DFT results

crystal; space group; case; theory; remark; result; experiment
orthorhombic WMoIrAg; Pmm2, no. 25; neutral Mo_W defect (next to 6 Ag, 2 Ir and 4 W), 32 atoms per supercell, pure elements as reference; BEEF-vdW; doubtful: it includes the strain energy of another functional's geometry; defect formation energy -0.3 eV; -
rhombohedral Sr₄SnO₆; R3̄c, no. 167; -; HSE06; -; "a-axis lattice constant 9.894 angstrom; lattice parameter c 12.01 angstrom"; -
(100) monoclinic Mo₃IrPt₂ surface; P2/m, no. 10; slab thickness = 4.9 Å; r²SCAN+D3(BJ); -; work function Φ 5.2 eV; -
(101̄1) rhombohedral Y₄Ir₂Pd surface; R3̄m, no. 166; slab thickness = 4.1 Å; optB88-vdW; -; work function Φ 2.6 eV; -
(100) tetragonal Pd₄Au₃Sn surface; I4/mmm, no. 139; slab thickness = 8.4 Å; HSE06; doubtful: it includes the strain energy of another functional's geometry; specific surface energy 1.1 J m-2; -
hexagonal NbS₂; P6̄m2, no. 187; nanosheet, number of layers: 2; rVV10; -; work function Φ 6.2 eV; -
MgGa2GeN4; I-42m; -; mBEEF; -; calculated minimum direct energy gap 2.567 eV; -
monoclinic Y₄AsP₂; P2₁/m, no. 11; Zr_Y defect (next to 4 P), on 1 of 16 sublattice sites; r2SCAN; -; energy of substitution 1.1 eV; -
Ca2TiGeO6; I4/m; -; HSE06; -; atomic volume 11 Å³/atom; -
orthorhombic NaBaTa₂O₆; Cmmm, no. 65; neutral V_Ta defect, 30 atoms per supercell, pure elements as reference; HSE06; doubtful: it includes the strain energy of another functional's geometry; defect formation energy 10.1 eV; -
SrSiO3; Pm-3m; Rh substituting for Sr, 1 in 8; PBEsol; -; "net spin magnetization integrated over the cell 3 μ_B; largest atomic spin magnetic moment 2.277 μ_B"; -
Ge4SSe3; -; sheet; r2SCAN; -; "calculated largest spacing between adjacent energy levels near the Fermi level 1.155 eV; calculated occupied-unoccupied gap 1.155 eV"; -
monoclinic La₂ScZrAs₄; P2/m, no. 10; neutral V_Sc defect, 32 atoms per supercell, pure elements as reference; PBEsol; -; defect formation energy 4.9 eV; -
NbNi8; -; (100) film, about 11 Å thick ({110} on the underlying cubic axes), with Pd for the outermost Ni; LDA; doubtful: the smearing may have much effect on the result; "DOS spin polarization near EF -0.91 %; largest atomic spin magnetic moment 0.007 μ_B"; -
trigonal As₂Se₃; P3̄m1, no. 164; -; r²SCAN+D3(BJ); -; atomic volume 23 Å³/atom; As2Se3 (P21/c): volume = 25.93 Å³/atom (diffraction)
rhombohedral In₅Al₃As₄Sb₄; R3m, no. 160; neutral V_In defect (site 1 of 5), 64 atoms per supercell, pure elements as reference; SevenNet-l3i5 (machine-learned potential); -; defect formation energy 1.6 eV; -